Simulation summary

Q: What does PBEsol give for rhombohedral ZnPt₃CaSr in R3m, rhombohedral?
A: The C33 is 189.2 GPa, the C44 is 33.94 GPa, the ν_VRH is 0.316, the longitudinal sound velocity v_l (polycrystalline) is 4.001 km s⁻¹, the isotropic aggregate V_S is 2.074 km s⁻¹ and the Debye temperature (elastic) is 260.5 K.

Task: estimate the rev-vdW-DF2 result for Cr2GaC in C2/m.
Answer: magnetic moment 0.39 Bohr magnetons per atom

Task: estimate the r2SCAN result for rhombohedral ordered MgS₀.₅Se₀.₅ in R3̄m, rhombohedral (biaxially strained by +1% in the (0001) plane).
Answer: lattice parameter a 3.806 Å, c 18.37 Å, density ρ 3.451 g cm⁻³, mean NN distance 2.662 Å, minimum first-shell distance around Mg 2.645 Å and maximum distance from Mg to its first-shell neighbors 2.712 Å

Task: estimate the LDA result for orthorhombic CBrN in Pmmn, orthorhombic (external pressure of 4 GPa).
Answer: volume per atom 15.6 Å³ per atom

Task: estimate the TM result for orthorhombic NiTiB₄ in Cmmm, orthorhombic.
Answer: calculated E_g 0.00 eV

Q: What does r2SCAN give for tetragonal SnYCd₂N in P4/mmm, tetragonal?
A: The calculated E_g is 0.00 eV.

Task: estimate the r2SCAN result for tetragonal WNb₃Ta₄ in P4/mmm, tetragonal.
Answer: phonon-limited in-plane resistivity ρ_ab at 300 K 15.17 uOhm cm, 300 K lattice-scattering resistivity along c 23.39 uOhm cm, λ_e-ph 0.958 and electronic mean free path ℓ at 300 K 3.403 nm

Q: What does r2SCAN give for tetragonal Pt₂NbTi₃ in P4/mmm, tetragonal?
A: The lattice parameter a is 3.242 Å, the c is 9.193 Å, the density ρ is 10.77 g cm⁻³, the mean NN distance is 2.742 Å and the average distance d_avg from Pt to the 14 nearest atoms is 2.931 Å.

Q: What does HSE06 give for trigonal AlIn₃N₃As in P3m1, trigonal?
A: The softest optical mode frequency at q = 0 (negative if unstable) is 54.30 cm^-1.

Experimentally, unstrained Mg2GeO4 (Fd-3m) has a volume of 10.01 Å³/atom (diffraction).
Q: What does BLYP give for Mg2GeO4 in Fd-3m (+3% uniaxial strain along [001])?
A: The volume per atom is 10.7 Å³ per atom.

Task: estimate the PBEsol result for CaTlSbBr6 in P312 (remark: doubtful).
Answer: CBM effective mass 1.08 m_e

Q: What does HSE06 give for trigonal SnGeSi in P3̄m1, trigonal (biaxially strained by +4.5% in the (0001) plane)?
A: The calculated E_g is 0.00 eV.

Task: estimate the PET-OMat-S (machine-learned potential) result for orthorhombic PtIrSi₂ in Pmc2₁, orthorhombic.
Answer: E_form -0.72 eV/atom

Task: estimate the vdW-DF2 result for trigonal Se in P3₁21, trigonal (biaxially strained by -2.25% in the (101̄0) plane).
Answer: strain energy per atom 4.132 meV atom⁻¹ and direction-averaged in-plane stress σ_ip (positive for tension) -0.930 GPa

Q: What does SG4 give for rhombohedral ThSrF₆ in R3̄, rhombohedral?
A: The volume per atom is 25.1 Å³ per atom.

In experiments on unstrained BiVO4 (monoclinic fergusonite-type (scheelite-derived), C2/c), the highest zone-centre phonon is 830 cm⁻¹ (single crystal, 300 K, Raman spectroscopy).
Task: estimate the HSE06 result for BiVO4 in I41/a (on the lattice of InVO4) (remark: without LO-TO splitting).
Answer: highest phonon wavenumber at q = 0 (without LO–TO splitting) 925 cm^-1

Q: What does PET-OMat-S (machine-learned potential) give for tetragonal Cs₂GeCl₅Br in I4mm, tetragonal (remark: without LO-TO splitting)?
A: The highest phonon wavenumber at q = 0 (without LO–TO splitting) is 280 cm^-1.

Task: estimate the HSE06 result for monoclinic Al₂Mg₂CaN₄ in Cm, monoclinic.
Answer: calculated E_g 3.42 eV

Q: What does SevenNet-0+D3(BJ) (machine-learned potential) give for rhombohedral Zn₂Cd₂MgO₅ in R3m, rhombohedral ((101̄0) biaxial strain, ε_∥ = +2%, ε_⊥ = 0)?
A: The strain energy per atom is 8.726 meV atom⁻¹ and the direction-averaged in-plane stress σ_ip (positive for tension) is 4.859 GPa.

Q: What does optB86b-vdW give for tetragonal GaRuSr in P4/nmm, tetragonal?
A: The E_form is -0.27 eV/atom.

Q: What does HSE06+D3 give for orthorhombic Sb₂Se₃?
A: The softest optical mode frequency at q = 0 (negative if unstable) is 15.10 cm^-1.

Task: estimate the r²SCAN+SOC result for monoclinic Bi₂HgInP₂ in Pm, monoclinic.
Answer: volume per atom 25.6 Å³ per atom

Q: What does PET-OMat-S (machine-learned potential) give for rhombohedral Cd₅S₃SeTe in R3m, rhombohedral?
A: The modulus of rigidity (Hill average) is 15.47 GPa, the VRH Young's modulus is 41.77 GPa, the C11 is 67.00 GPa, the C12 is 37.38 GPa, the C13 is 32.23 GPa and the C33 is 78.87 GPa.

Q: What does PBEsol give for orthorhombic BiIn₂SbS₆ in Pmn2₁, orthorhombic?
A: The directionally averaged hole effective mass (harmonic mean) is 0.941 m_e, the modulus of rigidity (Hill average) is 16.98 GPa, the VRH Young's modulus is 44.08 GPa, the ω_max(Γ) of the simulation cell is 311.0 cm^-1, the mixing enthalpy with respect to Pnma InSbS₃ and Pnma InBiS₃ is 2.001 meV atom⁻¹ and the ν_VRH is 0.298.

Q: What does PBEsol give for HgCdSSe in R3m?
A: The modulus of rigidity (Hill average) is 15.60 GPa, the VRH Young's modulus is 42.79 GPa, the C11 is 82.35 GPa, the C12 is 45.21 GPa, the C13 is 39.52 GPa and the C33 is 87.30 GPa.

Task: estimate the WC result for LaMgZn2 in Amm2.
Answer: DOS within ~0.2 eV of E_F 0.560 states/eV per atom and ⟨v_F⟩ 3.811 10⁵ m/s

Q: What does r2SCAN give for tetragonal AgCdPO₄ in I4̄, tetragonal?
A: The softest optical mode frequency at q = 0 (negative if unstable) is 55.28 cm^-1, the mean electronic dielectric constant ε_∞ is 2.962, the mean long-wavelength refractive index is 1.721 and the optical birefringence (extraordinary minus ordinary) is -0.033.

Task: estimate the PBEsol result for orthorhombic InGaLu₃N₅ in Imm2, orthorhombic.
Answer: directionally averaged hole effective mass (harmonic mean) 0.378 m_e

Q: What does HSE06 give for monoclinic Tl₂NaKO₂ in Cm, monoclinic?
A: The softest optical mode frequency at q = 0 (negative if unstable) is 52.51 cm^-1.

Q: What does PBEsol give for tetragonal CdZnZrLa in I4/mmm, tetragonal?
A: The softest optical mode frequency at q = 0 (negative if unstable) is 46.35 cm^-1.

Task: estimate the r2SCAN result for rhombohedral Mg₅SSeTe₃ in R3m, rhombohedral (-1.6% strain applied along the [0001] axis).
Answer: average lateral strain 0.462 %

Q: What does r2SCAN give for monoclinic NbTaSr₂O₇ in Cm, monoclinic (remark: doubtful)?
A: The CBM effective mass is 2.32 m_e.